TaBe intermetallic (#63) / PBEsol / V/N: 12.8 Å³/atom
AgNb3O8 (P21/c) / r2SCAN / V/N: 12.6 Å³/atom [measured: AgNb3O8 (Ibam): volume = 11.16 Å³/atom (diffraction)]
CuCdIn4 intermetallic (#124) / r2SCAN+rVV10 / V/N: 21.7 Å³/atom
TbMoO4Cl (#12) / r2SCAN / V/N: 17.4 Å³/atom
La5B2 (C2/c), no spin / r2SCAN / V/N: 27.0 Å³/atom
2H-molybdenum ditelluride / r2SCAN+D4 / V/N: 25.9 Å³/atom [measured: volume = 24.96 Å³/atom (diffraction)]
LuTi7V16O32 (lutetium titanium vanadium oxide) (#121) / r2SCAN+U / V/N: 11.2 Å³/atom
CuCd2AlS4 (copper cadmium aluminum sulfide) (#8) / HSE06 / V/N: 23.0 Å³/atom
La2Pd2Ga (Immm) / r2SCAN / V/N: 23.0 Å³/atom
CaCuAs (calcium copper arsenide) (#194) / r2SCAN / V/N: 19.8 Å³/atom
AgAuSe (silver gold selenide) (#63) / r2SCANh / V/N: 23.9 Å³/atom
TiTa6Mo5 intermetallic (#65) / r2SCAN / V/N: 16.8 Å³/atom